First-principles data

compound & space group & system & functional & remark & result & lab value \\
\hline
BaAl2S4 & I422 & - & PBEsol+SOC & doubtful & me* 0.62 m_e & - \\
Ba2CuTeO6 & I4/mmm & - & PBEsol & - & average volume per atom 13 Å³ per atom & Ba2CuTeO6 (I4/m): volume 13.50 Å³/atom (diffraction) \\
TiPdNiSn & F-43m & - & r2SCAN+rVV10 & - & average volume per atom 15 Å³ per atom & - \\
Cd3BeS2Se2 & R3m & - & r2SCAN+D3(BJ)-ATM & - & orientationally averaged effective hole mass (harmonic average) 0.398 m_e & - \\
NiAu4In & P4/mmm & on the lattice of NiAu4Ag & r²SCAN & - & electronic DOS in a window of about ±0.2 eV centered on the Fermi energy 0.444 states/eV per atom & - \\
MoIr5 & P2/m & - & PBEsol & - & average volume per atom 14 Å³ per atom & - \\
Ag2HgGeTe4 & I-42m & - & PBEsol & - & c44 20.52 GPa; νH 0.367; speed of sound (longitudinal, polycrystalline) 3.142 km s⁻¹; aggregate shear-wave velocity VS 1.441 km s⁻¹; θD from elastic constants 153.4 K & - \\
Zr2NiPb & P2_1/m & on the lattice of Zr2NiGe & HSE06 & - & electronic DOS in a window of about ±0.2 eV centered on the Fermi energy 0.635 states/eV per atom & - \\
Li3RhO4 & Cmmm & +1% biaxial strain in the (010) plane & HSE06 & - & distance from Li to its farthest first-shell neighbor 2.234 Å; lattice strain perpendicular to the (010) planes -0.814 % & - \\
TiCu3 & P4/mmm & - & PBEsol+DMFT & - & largest persistent d-electron local moment in the paramagnet 0.777 μB; largest instantaneous d-shell magnetic moment 1.785 μB; QP mass enhancement 1.455 & - \\
LaPt2CuSi2 & P-3m1 & - & r2SCAN+SOC & - & formation energy -0.9 eV/atom & - \\
PO2 & Im-3 & - & LDA & - & average volume per atom 13 Å³ per atom & - \\
η-AuSn4 & Ccce & +1.6% biaxial strain in the (001) plane & MACE-MPA-0 (machine-learned potential) & without LO-TO splitting & highest Γ-point phonon frequency 116 cm^-1 & - \\
MoVS2Se2 & P3m1 & at 1 GPa & rVV10 & without LO-TO splitting & highest Γ-point phonon frequency 407 cm^-1 & - \\
titanium dioxide & C2/m & on the lattice of ZrO2 & PBEsol & without LO-TO splitting & highest Γ-point phonon frequency 651 cm^-1 & unstrained TiO2 (rutile, P42/mnm): highest zone-centre phonon 826 cm⁻¹ (single crystal, B2g mode) \\
TiNbGe2Si2 & C2 & - & PBEsol & - & formation energy -0.6 eV/atom & - \\
MnIn4 & Im-3m & - & r²SCAN & - & average volume per atom 24 Å³ per atom & - \\
Sn4PbSi3 & R3m & - & LDA & - & lowest zone-center optical phonon frequency (negative if imaginary) 32.86 cm^-1 & - \\
CdPtH6 & R-3 & on the lattice of PdPtH6 & PBEsol & - & theoretical minimum direct band gap 2.122 eV & - \\
TaZnAg & P4/nmm & - & PBEsol & without LO-TO splitting & highest Γ-point phonon frequency 196 cm^-1 & - \\
TaMn2S6 & C2/m & - & HSE06 & - & theoretical electronic band gap 0.0 eV & - \\
nickel metavanadate & C2/m & - & r²SCAN & doubtful: it relaxed to a cell whose proportions differ from the given one's by over 8% & net magnetization 0.2 μB/atom & - \\
BaAu2SiS3Se & P1 & - & PBEsol & - & aggregate shear-wave velocity VS 1.337 km s⁻¹; θD from elastic constants 154.7 K & - \\
CoPtNi2 & P4/mmm & - & r²SCAN & - & net magnetization 1.0 μB/atom & - \\